Calculated properties

LDA predicts that AlGaK2O4 (#82) has a computed Eg^dir of 3.896 eV.

r2SCAN0 gives AlNaPH (#186) (P = 7.5 GPa) a computed Eg^dir of 4.759 eV.

HSE06 gives Cd2Hg2SeS2Te (Pm) (-2% uniaxial strain along [010]) a computed Eg^dir of 0.209 eV.

QSGW gives BeS (#136) a computed Eg^dir of 5.922 eV.

HSE06 gives B5N2P2As (I-4m2) (-3% uniaxial strain along [001], other dimensions held) a computed Eg^dir of 0.909 eV, an E(ε) − E(0) of 12.80 meV atom⁻¹ and a stress along the uniaxial loading direction (positive for tension) of -14.35 GPa.

HSE06 predicts that SnFr2Cl4 (#139) has a computed Eg^dir of 2.252 eV.

HSE06 gives TaLuYAsO8 (#119) a computed Eg^dir of 5.884 eV.

HSE06 predicts that CdMg2Se2Te (#36) (-1% strain applied along the [100] axis) has a computed Eg^dir of 2.750 eV.

PBEsol gives chalcopyrite AlGaN2 (-0.75% biaxial strain parallel to (001)) a computed Eg^dir of 2.888 eV.

HSEsol gives Al2CaB2O7 (#155) (P = 8 GPa) a computed Eg^dir of 6.671 eV.

MN12-SX predicts that MgCsCl3 (#221) (lattice parameters set to CsCdCl3 values) has a computed Eg^dir of 5.621 eV. Experiment gives unstrained MgCsCl3 (P63/mmc) a band gap of 8.5 eV.

PBEsol predicts that CaSr3K2Rb2P4 (#42) has a computed Eg^dir of 1.192 eV.

PBEsol+D3(BJ) gives Zn2MgCl6 (#12) (lattice parameters set to MgCd2Cl6 values) a computed Eg^dir of 3.848 eV.

HISS predicts that InGa3Al4As8 (R3m) (on the lattice of InGa3Al4P8) has a computed Eg^dir of 2.262 eV.

HSE06 gives In5AlAs6 (P3m1) (-2.25% uniaxial strain along [1-100], other dimensions held) a computed Eg^dir of 0.710 eV, an E(ε) − E(0) of 4.666 meV atom⁻¹ and a stress along the uniaxial loading direction (positive for tension) of -2.441 GPa.

evGW0@r2SCAN gives Bi3SbSe2Te4 (#160) a computed Eg^dir of 0.802 eV.

HSE06 gives MgCaGe (#194) (lattice parameters set to CaZnGe values) (remark: doubtful) a computed Eg^dir of 0.565 eV.

HISS+SOC predicts that Ba2NI (#194) (P = 0.5 GPa) has a computed Eg^dir of 2.331 eV.

WC predicts that CuNa2AsS4 (#121) has a computed Eg^dir of 0.659 eV.

HSE06 gives AlGaIn3As5 (#160) (lattice parameters set to In3GaAlP5 values) a computed Eg^dir of 1.042 eV.

DD-PBE0 gives InHgNaBr6 (#149) a computed Eg^dir of 3.969 eV.

HSE06 predicts that PbIn2CdO6 (#146) has a computed Eg^dir of 1.756 eV.

HSEsol predicts that Cs2SbOF5 (#107) has a computed Eg^dir of 5.011 eV.

LDA gives ilmenite SnCdO3 (#148) (+2.4% biaxial strain parallel to (10-10)) a computed Eg^dir of 1.089 eV. As measured, unstrained SnCdO3 (ilmenite, R-3) has a band gap of 3.07 eV.